Simulation summary

DFT (r2SCAN) predicts that Zr₂₅Pd₃Ge₁₂ in I4/mcm, tetragonal has a cell volume per atom of 19.8 Å3/atom.

r²SCAN+rVV10 gives Cu₉Sn₆Sb₂ in P-3m1, trigonal a cell volume per atom of 18.4 Å3/atom.

DFT (r2SCAN) predicts that ZrTaVIr₃Sn₂Bi in Cm, monoclinic has a cell volume per atom of 20.2 Å3/atom.

r²SCAN+rVV10 gives ZrBS in Cmcm a cell volume per atom of 14.4 Å3/atom.

DFT (r2SCAN) predicts that RbInSe₂ in I-42d, tetragonal has a cell volume per atom of 34.3 Å3/atom. In experiments on RbInSe2 (C2/c), the volume is 32.77 Å³/atom (diffraction).

r²SCAN+rVV10 gives CsB₂C₄N in Amm2, orthorhombic a cell volume per atom of 14.6 Å3/atom.

LAK gives KYO₂ in R-3m, rhombohedral a cell volume per atom of 16.3 Å3/atom.

DFT (r2SCAN) predicts that Li₁₀Zn₂₁Ga₆TeO₃₈ in P3, trigonal has a cell volume per atom of 11.4 Å3/atom.

DFT (r2SCAN) gives K3SbO4 in P2/c a cell volume per atom of 16.2 Å3/atom.

r²SCAN+rVV10 predicts that La₃Bi₅O₈I₄Br₄ in Cmm2, orthorhombic has a cell volume per atom of 23.3 Å3/atom.

r²SCAN+rVV10 predicts that Y2Ni2Si2I in I4/mmm has a cell volume per atom of 21.1 Å3/atom.

DFT (r2SCAN) gives VWO₅ in Pnma, orthorhombic a cell volume per atom of 13.3 Å3/atom.

DFT (r2SCAN) predicts that Na₃Y₄AgSe₄S₄ in C2/m, monoclinic has a cell volume per atom of 23.9 Å3/atom.

DFT (r2SCAN) predicts that Zr₃GeO₈ in I-42m, tetragonal has a cell volume per atom of 11.0 Å3/atom. Experimentally, Zr3GeO8 (I-42m) has a volume of 10.91 Å³/atom (diffraction).

DFT (r2SCAN) gives SiN in Pbca, orthorhombic a cell volume per atom of 11.8 Å3/atom.

r²SCAN+rVV10 predicts that PbSnI₆ in P-3m1, trigonal has a cell volume per atom of 45.7 Å3/atom.